Simulation summary

Q: What does PBE0@PBE give for zinc-blende SiGe (space group F-43m) (+1.5% biaxial strain in the (001) plane, other dimensions held)?
A: The calculated bandgap is 1.57 eV.
Experiment gives Si0.5Ge0.5 (alloy, amorphous) an optical gap of 1.45 eV (film, hydrogenated a-Si,Ge:H, about 50 at.% Ge, glow discharge, Tauc plot).

Q: What does optB86b-vdW give for Ge₄S₂SeTe (space group Pm)?
A: The calculated bandgap is 0.58 eV.

Task: estimate the WC result for Ba2YNbO6 (space group Fm-3m) (on the lattice of Ba2ScNbO6).
Answer: calculated bandgap 3.08 eV
Experimentally, unstrained Ba2YNbO6 (Fm-3m) has a band gap of 3.8 eV (powder, diffuse reflectance).

Q: What does revPBE give for Zn₄SSe₂Te (space group P3m1) (+2.4% (0001) biaxial strain)?
A: The calculated bandgap is 0.55 eV.

Task: estimate the HSE06@PBE result for a two-dimensional structure of Bi₂S₃.
Answer: calculated bandgap 1.69 eV

Task: estimate the DFT (PBEsol) result for ZrMoCS (space group P-6m2) (-0.5% (0001) biaxial strain).
Answer: calculated bandgap 0.00 eV

Task: estimate the r2SCAN+rVV10 result for Ag₂PbAsI (space group P3m1).
Answer: calculated bandgap 0.74 eV

Q: What does DFT (r2SCAN) give for HfSnSe₄ (space group P4/mmm) (at p = 1 GPa)?
A: The calculated bandgap is 0.00 eV.

Q: What does DFT (PBEsol) give for cubic PbTiO3 (space group Pm-3m)?
A: The calculated bandgap is 1.56 eV.

Task: estimate the DFT (PBE) result for Si₇C₄Ge₃ (space group Imm2) ((001) biaxial strain, ε∥ = +3%, ε⊥ = 0).
Answer: calculated bandgap 0.00 eV

Task: estimate the DFT (r2SCAN) result for CrAsO₄ (space group I-4) (in the unit cell of AlAsO₄).
Answer: calculated bandgap 0.00 eV

Q: What does rSCAN give for RbKCd₂F₆ (space group Fm-3m)?
A: The calculated bandgap is 3.77 eV.